Calculated properties

[DFT-r2SCAN] In2AsAl2P5 [I-4m2, No. 119]: ρ = 3.752 g cm⁻³, mean nearest-neighbour distance = 2.429 Å, a-axis length = 4.167 Å, c = 26.18 Å, average nearest-neighbor distance at the 4-coordinate As site = 2.356 Å
[DFT-HSE06] AlGaB2As4 [Ima2, No. 46]: ρ = 4.798 g cm⁻³, mean nearest-neighbour distance = 2.186 Å, a-axis length = 7.405 Å, unit cell dimension b = 7.488 Å, c = 10.44 Å
[DFT-r2SCAN] FeIr8 [I4/mmm, No. 139]: volume = 14.0 Å³ per atom
[DFT-r2SCAN] PdPtIr2 [P4/mmm, No. 123], in the Ir2PtNi lattice: mean nearest-neighbour distance = 2.653 Å, average nearest-neighbor distance at the 12-coordinate Pd site = 2.675 Å
[DFT-PBEsol] SnSb3 [I4/mmm]: volume = 28.5 Å³ per atom
[PET-OMat-S (machine-learned potential)] Mg3Pb3SSe5 [P3m1, No. 156]: volume = 24.8 Å³ per atom
[DFT (LDA)] V2MgO4 [R3m, No. 160] (remark: not the ground state): mean density of states in a window of roughly ±0.4 eV centred on EF = 0.581 states/eV per atom, spin polarization around the Fermi energy = 71.36 %, largest local spin magnetic moment μ_spin = 1.893 μ_B; vs experiment: V2MgO4 (tetragonally distorted spinel, I-4m2): ordered moment = 0.47 μB (for V, neutron diffraction)
[optB88-vdW] ZrSeTe [C2/m]: mean density of states in a window of roughly ±0.2 eV centred on EF = 0.171 states/eV per atom
[DFT-r2SCAN] IrWO4 [I41md]: a-axis length = 6.522 Å, c = 6.315 Å, ρ = 10.88 g cm⁻³, mean nearest-neighbour distance = 1.963 Å, minimum distance from Ir to its nearest neighbors = 2.021 Å, maximum first-shell bond length around iridium = 2.072 Å
[DFT-PBEsol] Ba2In2O5 [Ima2], +0.5% biaxial strain in the (001) plane: calculated lowest direct band-gap energy E_dir = 0.895 eV; vs experiment: Ba2In2O5 (Ima2): optical gap = 2.94 eV (at an unstated temperature, by diffuse reflectance spectroscopy, on a polycrystal)
[BEEF-vdW] Sr2RuAlO6 [Fm-3m] (remark: not the ground state): E_f = -2.40 eV atom⁻¹
[DFT-r2SCAN] Nb3Si5C8 [P3m1], at 9 GPa: ΔV/V = -3.974 %